{"formula": "defect stannite In2ZnSe4 (101)", "case": "15.3 Å thick film", "measured": "In2ZnSe4 (I-42m): band gap 1.82 eV (film, 293 K, optical absorption)", "xc": "HSE06@PBE", "calculated band gap [eV]": 1.77}
{"formula": "Ge3H", "case": "sheet, with Br for the outermost H", "xc": "GGA-PBEsol", "calculated band gap [eV]": 0.23}
{"formula": "rhombohedral GaScMgO4 (11-20)", "sg": "R3m", "case": "4.9 Å thick film", "xc": "GGA-PBEsol", "calculated band gap [eV]": 3.05}
{"formula": "monoclinic Mo3WSeS5Te2", "sg": "Pm", "xc": "HSE06@PBE", "calculated band gap [eV]": 0.96}
{"formula": "γ-CuI", "sg": "F-43m", "measured": "band gap 3.06 eV (sphalerite, 298 K)", "xc": "PBEsol0", "remark": "doubtful: the pseudopotential, basis or grid may have caused an error", "calculated band gap [eV]": 2.76}
{"formula": "monoclinic Bi3SbTe6", "sg": "Cm", "case": "two-dimensional (2D) nanosheet, thickness of 2 layers", "xc": "HSE06@PBE", "calculated band gap [eV]": 0.77}
{"formula": "trigonal ordered Sn0.25Si0.75 (11-20)", "sg": "P3m1", "case": "4.0 Å thick hydrogen-passivated film", "xc": "GGA-PBEsol", "calculated band gap [eV]": 2.67}
{"formula": "ordered AlTe0.5S0.5", "case": "two-dimensional (2D) nanosheet", "xc": "GLLB-SC", "calculated band gap [eV]": 2.18}